DFT results

According to AM05, Mg₃RhCu₂ in P-3m1 has an atomic volume of 14.8 Å³/atom. At the PBEsol level, SrMgInAl2 in Imm2 shows an atomic volume of 24.3 Å³/atom. At the LDA level, Zn2GaAl in C2/m shows an atomic volume of 14.7 Å³/atom. According to r2SCAN, Cd₂ZrO₄ in Imma has an atomic volume of 14.3 Å³/atom. According to r2SCAN, SnPbGe₃Si₃ in Pm has an atomic volume of 24.9 Å³/atom. At the BLYP level, PdSn in P6₃/mmc shows an atomic volume of 22.5 Å³/atom. In experiments on PdSn (Pnma), the volume is 18.74 Å³/atom (diffraction). According to LDA, ordered Ga₀.₇₅Al₀.₂₅As₀.₇₅Sb₀.₂₅ in R3m has an atomic volume of 23.6 Å³/atom. According to PBEsol, In₂AlPSb₂ in P1 has an atomic volume of 29.3 Å³/atom. At the r2SCAN+D3(BJ)-ATM level, Sc2AsTe in P63/mmc (-3% biaxial strain in the (0001) plane) shows an atomic volume of 21.7 Å³/atom. At the r2SCAN level, Be4HgS5 in R3m shows an atomic volume of 16.3 Å³/atom. At the PET-OMat-S (machine-learned potential) level, indium antimonide-IV in Cmcm shows an atomic volume of 29.4 Å³/atom. Experiment gives InSb (F-43m) a volume of 33.98 Å³/atom (diffraction). At the r2SCAN level, Ti₃TaNb₂W₃Al₃ in Imm2 shows an atomic volume of 16.4 Å³/atom. At the r2SCAN level, Cd2Hg2SeTe3 in Pmm2 shows an atomic volume of 33.7 Å³/atom. At the MACE-MPA-0 (machine-learned potential) level, InGa3NP2As in Pmm2 (-3% biaxial strain in the (001) plane) shows an atomic volume of 19.5 Å³/atom. According to PBEsol, SrCdO₂ in R-3m has an atomic volume of 14.7 Å³/atom. At the HSE06 level, Y4Al3N7 in R3m shows an atomic volume of 11.8 Å³/atom. According to rVV10, SbAs₂P₉ in P1 (remark: doubtful) has an atomic volume of 21.9 Å³/atom. According to LDA, Cu3P in P6322 has an atomic volume of 13.2 Å³/atom. When Cu3P (P63cm) is measured, the volume is 12.61 Å³/atom (diffraction). According to r2SCAN, stannite-type copper manganese tin selenide ((001) plane strained biaxially by +2%) has an atomic volume of 24.0 Å³/atom. According to r2SCAN+rVV10, Y₄ScAl₅ in P4/mmm has an atomic volume of 22.3 Å³/atom. At the r2SCAN level, B₄P₂AsSb in Amm2 (external pressure of 5 GPa) shows an atomic volume of 13.2 Å³/atom. According to PET-OMAD-S (machine-learned potential), Hf₃RuZn₂ in P4/mmm has an atomic volume of 17.2 Å³/atom. According to HISS, VIr3 in Pm-3m has an atomic volume of 13.5 Å³/atom. When VIr3 (Pm-3m) is measured, the volume is 13.83 Å³/atom (diffraction). According to r2SCAN, Cs2MgCl4 in I4/mmm has an atomic volume of 31.4 Å³/atom. As measured, Cs2MgCl4 (Pnma) has a volume of 34.72 Å³/atom (diffraction). At the PBEsol level, Rh₂PdZn₃ in P4/mmm (external pressure of 8 GPa) shows an atomic volume of 12.8 Å³/atom. At the PBEsol level, Ni9CdIn2 in P-3m1 shows an atomic volume of 12.4 Å³/atom. According to PBEsol, Ba₂LaZrO₆ in C2/m (external pressure of 12 GPa) has an atomic volume of 15.0 Å³/atom. According to HSE06, HfZr₂Au in P4/mmm has an atomic volume of 21.4 Å³/atom. At the r2SCAN level, barium stannate in R-3 shows an atomic volume of 16.2 Å³/atom. When BaSnO3 (Pm-3m) is measured, the volume is 13.87 Å³/atom (diffraction). According to r2SCAN+rVV10, MgSrF₂ in R-3m has an atomic volume of 18.8 Å³/atom. At the MACE-MPA-0 (machine-learned potential) level, Ba2MgCdAu4Zn2 in C222 shows an atomic volume of 24.9 Å³/atom. According to r2SCAN, BaCrNiAs2 in I-4m2 (at 4 GPa) (remark: doubtful) has an atomic volume of 20.0 Å³/atom.